Calculated properties

| compound | space group | system | functional | remark | result | measured |
|---|---|---|---|---|---|---|
| ZrTa3Si2 | No. 26 | - | PET-MAD-S 1.6 (machine-learned potential) | - | shear modulus (Hill average) 105.4 GPa; Young's modulus (Hill average) 259.9 GPa | - |
| hexagonal Y2O3 | No. 164 | - | GGA-PBE | - | shear modulus (Hill average) 42.45 GPa; Young's modulus (Hill average) 115.6 GPa; energy relative to the Ia-3 structure 71.30 meV/atom; Poisson's ratio (Hill average) 0.362; longitudinal speed of sound in a polycrystal 5.998 km/s | Y2O3 (Ia-3): shear modulus = 67 GPa, Young's modulus = 170 GPa (ceramic), Poisson's ratio = 0.298 (293 K), longitudinal speed of sound = 6.88 km/s (at room temperature, by a pulse-echo method, on a polycrystal) |
| MgSnN2 | No. 156 | - | PET-OMat-S+D3(BJ) (machine-learned potential) | - | shear modulus (Hill average) 60.13 GPa; Young's modulus (Hill average) 154.6 GPa; elastic constant C11 221.5 GPa; elastic constant C12 93.46 GPa; elastic constant C13 63.28 GPa; elastic constant C33 201.0 GPa | - |
| ZnSnN2 | P3m1 | - | CHGNet 0.3.0 (machine-learned potential) | - | shear modulus (Hill average) 27.90 GPa; Young's modulus (Hill average) 76.48 GPa; elastic constant C11 155.4 GPa; elastic constant C12 87.14 GPa; elastic constant C13 67.61 GPa; elastic constant C33 135.6 GPa | - |
| CrMoN2 | P-3m1 | - | PET-OMat-S (machine-learned potential) | - | shear modulus (Hill average) 184.2 GPa; Young's modulus (Hill average) 449.9 GPa; elastic constant C11 411.0 GPa; elastic constant C12 100.2 GPa; elastic constant C13 222.9 GPa; elastic constant C33 653.8 GPa | - |
| MgZnIn4O8 | No. 216 | - | SevenNet-0+D3(BJ) (machine-learned potential) | - | shear modulus (Hill average) 48.42 GPa; Young's modulus (Hill average) 130.1 GPa; elastic constant C11 187.9 GPa; elastic constant C12 113.7 GPa; elastic constant C44 57.85 GPa; Poisson's ratio (Hill average) 0.343 | - |
| PtNi3Ge4 | No. 11 | - | MACE-MPA-0 (machine-learned potential) | - | shear modulus (Hill average) 47.79 GPa; Young's modulus (Hill average) 126.9 GPa | - |
| Pb2HfTiO6 | No. 44 | - | MACE-MPA-0 (machine-learned potential) | - | shear modulus (Hill average) 49.92 GPa; Young's modulus (Hill average) 131.0 GPa | - |
| pyrochlore Lu2Hf2O7 | - | - | MACE-MPA-0 (machine-learned potential) | - | shear modulus (Hill average) 104.7 GPa; Young's modulus (Hill average) 266.0 GPa; elastic constant C11 359.1 GPa; elastic constant C12 110.5 GPa; elastic constant C44 93.29 GPa; Poisson's ratio (Hill average) 0.271 | - |
| zinc-blende ZnO | - | - | GGA-PBEsol | - | shear modulus (Hill average) 39.53 GPa; Young's modulus (Hill average) 108.7 GPa; elastic constant C11 170.9 GPa; elastic constant C12 132.8 GPa; elastic constant C44 64.16 GPa | ZnO (P63mc): Young's modulus = 123.5 GPa (polycrystal, 298 K); ZnO (zincite, P63mc): shear modulus = 44.2 GPa (polycrystal, 298 K, 99% dense, ultrasonic interferometry) |
| WCoAl10 | No. 148 | - | EAM (force field) | - | shear modulus (Hill average) 30.10 GPa; Young's modulus (Hill average) 81.18 GPa; elastic constant C11 147.3 GPa; elastic constant C12 79.40 GPa; elastic constant C13 58.52 GPa; elastic constant C33 124.8 GPa | - |
| Ge3As4 | No. 215 | - | GGA-PBE | - | shear modulus (Hill average) 28.18 GPa; Young's modulus (Hill average) 70.63 GPa; elastic constant C11 77.55 GPa; elastic constant C12 32.81 GPa; elastic constant C44 32.88 GPa | - |
| OsPBi | No. 31 | - | PET-MAD-S 1.6 (machine-learned potential) | - | shear modulus (Hill average) 97.19 GPa; Young's modulus (Hill average) 238.9 GPa; Poisson's ratio (Hill average) 0.229; longitudinal speed of sound in a polycrystal 4.739 km/s; transverse speed of sound in a polycrystal 2.809 km/s; elastic Debye temperature 345.1 K | - |
| TaNbP2 | No. 44 | - | PET-MAD-S 1.6 (machine-learned potential) | - | shear modulus (Hill average) 97.94 GPa; Young's modulus (Hill average) 246.4 GPa; Poisson's ratio (Hill average) 0.258; longitudinal speed of sound in a polycrystal 5.845 km/s; transverse speed of sound in a polycrystal 3.338 km/s; elastic Debye temperature 439.6 K | - |
| TiSi3Ge4 | No. 215 | - | DFT-LDA | - | shear modulus (Hill average) 20.76 GPa; Young's modulus (Hill average) 57.16 GPa; elastic constant C11 102.2 GPa; elastic constant C12 65.05 GPa; elastic constant C44 22.34 GPa | - |
| MgCdZnO3 | No. 8 | - | SevenNet-l3i5 (machine-learned potential) | - | shear modulus (Hill average) 33.02 GPa; Young's modulus (Hill average) 90.17 GPa | - |
| rock-salt VN | Fm-3m | - | GFN1-xTB (tight binding) | - | shear modulus (Hill average) 44.22 GPa; Young's modulus (Hill average) 121.7 GPa; elastic constant C11 214.7 GPa; elastic constant C12 137.4 GPa; elastic constant C44 48.39 GPa; Poisson's ratio (Hill average) 0.376 | shear modulus = 159 GPa (isotropic average), Young's modulus = 357 GPa (NaCl type); VN (Fm-3m): C11 = 533 GPa (film, line-focus acoustic microscopy), C44 = 133 GPa (film, line-focus acoustic microscopy), Poisson's ratio = 0.256 (film, VRH average of measured elastic constants); VN (cubic, Fm-3m): C12 = 121 GPa (epitaxial single-crystal film on MgO(001), 1.2 um thick, SAW velocity directional variation) |
| HgZnS2 | No. 156 | - | PET-OMAD-S (machine-learned potential) | - | shear modulus (Hill average) 22.14 GPa; Young's modulus (Hill average) 59.65 GPa; elastic constant C11 89.24 GPa; elastic constant C12 50.00 GPa; elastic constant C13 46.91 GPa; elastic constant C33 123.2 GPa | - |
| Cs4PCl | P-6m2 | - | PET-MAD-S 1.6 (machine-learned potential) | - | shear modulus (Hill average) 5.57 GPa; Young's modulus (Hill average) 14.64 GPa; elastic constant C11 25.56 GPa; elastic constant C12 20.17 GPa; elastic constant C13 3.97 GPa; elastic constant C33 18.81 GPa | - |
| Mn2ZrSnO6 | R3 | - | rigid-ion Morse (force field) | - | shear modulus (Hill average) 90.92 GPa; Young's modulus (Hill average) 231.8 GPa; elastic constant C11 285.8 GPa; elastic constant C12 106.0 GPa; elastic constant C13 123.7 GPa; elastic constant C33 262.9 GPa | - |
| Sb2S3 | R-3m | - | SevenNet-0+D3(BJ) (machine-learned potential) | - | shear modulus (Hill average) 13.87 GPa; Young's modulus (Hill average) 37.72 GPa; elastic constant C11 65.43 GPa; elastic constant C12 36.89 GPa; elastic constant C13 34.21 GPa; elastic constant C33 62.42 GPa | - |
| InAl3 | No. 65 | - | PET-OMat-S (machine-learned potential) | doubtful: it relaxed to a cell whose proportions differ from the given one's by over 8% | shear modulus (Hill average) 20.55 GPa; Young's modulus (Hill average) 55.27 GPa; Poisson's ratio (Hill average) 0.344; longitudinal speed of sound in a polycrystal 4.537 km/s; transverse speed of sound in a polycrystal 2.210 km/s; elastic Debye temperature 275.5 K | - |
| Ga2AlAs2Sb | No. 156 | - | GGA-PBEsol | - | shear modulus (Hill average) 35.40 GPa; Young's modulus (Hill average) 89.34 GPa; elastic constant C11 114.9 GPa; elastic constant C12 40.96 GPa; elastic constant C13 31.31 GPa; elastic constant C33 125.9 GPa | - |
| In3GaN2As2 | No. 156 | - | MACE-MPA-0 (machine-learned potential) | - | shear modulus (Hill average) 31.33 GPa; Young's modulus (Hill average) 82.52 GPa; elastic constant C11 118.3 GPa; elastic constant C12 54.24 GPa; elastic constant C13 48.97 GPa; elastic constant C33 134.8 GPa | - |
| Bi2RuFeO6 | No. 146 | - | PET-OMat-S (machine-learned potential) | - | shear modulus (Hill average) 33.13 GPa; Young's modulus (Hill average) 89.86 GPa; elastic constant C11 187.6 GPa; elastic constant C12 127.6 GPa; elastic constant C13 70.85 GPa; elastic constant C33 104.2 GPa | - |
| WMoN3F3 | Cm | - | PET-OMat-S (machine-learned potential) | - | shear modulus (Hill average) 43.71 GPa; Young's modulus (Hill average) 112.8 GPa; Poisson's ratio (Hill average) 0.290; longitudinal speed of sound in a polycrystal 5.497 km/s; transverse speed of sound in a polycrystal 2.989 km/s; elastic Debye temperature 393.4 K | - |
| BaCa7Zn4S12 | No. 6 | - | PET-OMat-S (machine-learned potential) | - | shear modulus (Hill average) 24.51 GPa; Young's modulus (Hill average) 62.95 GPa | - |
| SiGe | No. 164 | - | r²SCAN | - | shear modulus (Hill average) 62.55 GPa; Young's modulus (Hill average) 150.7 GPa; elastic constant C11 176.8 GPa; elastic constant C12 46.84 GPa; elastic constant C13 30.68 GPa | - |
| SnSi4CGe4 | R3m | - | PET-OMAD-S (machine-learned potential) | - | shear modulus (Hill average) 35.90 GPa; Young's modulus (Hill average) 93.33 GPa; elastic constant C11 117.8 GPa; elastic constant C12 54.09 GPa; elastic constant C13 48.88 GPa; elastic constant C33 166.4 GPa | - |
| ScTaO4 | No. 65 | - | SevenNet-0 (machine-learned potential) | - | shear modulus (Hill average) 81.03 GPa; Young's modulus (Hill average) 211.1 GPa; Poisson's ratio (Hill average) 0.303; longitudinal speed of sound in a polycrystal 6.610 km/s; transverse speed of sound in a polycrystal 3.517 km/s; elastic Debye temperature 507.5 K | - |
| Ca3BAsO3 | No. 194 | - | MACE-MPA-0 (machine-learned potential) | - | shear modulus (Hill average) 39.75 GPa; Young's modulus (Hill average) 97.36 GPa; elastic constant C11 131.1 GPa; elastic constant C12 35.05 GPa; elastic constant C13 21.53 GPa; elastic constant C33 115.0 GPa | - |
| wurtzite AlN | - | on the lattice of GaN | PET-MAD-S 1.6+D3(BJ) (machine-learned potential) | - | shear modulus (Hill average) 121.3 GPa; Young's modulus (Hill average) 283.7 GPa; elastic constant C11 324.6 GPa; elastic constant C12 70.85 GPa; elastic constant C13 46.81 GPa; elastic constant C33 311.0 GPa | unstrained AlN (P63mc): shear modulus = 131 GPa, C11 = 410 GPa, C12 = 148.5 GPa (single crystal, ultrasonic pulse-echo), C13 = 99 GPa; unstrained AlN (hexagonal, P63mc): Young's modulus = 350 GPa (ceramic, approximate), C33 = 395 GPa (single crystal, 298 K) |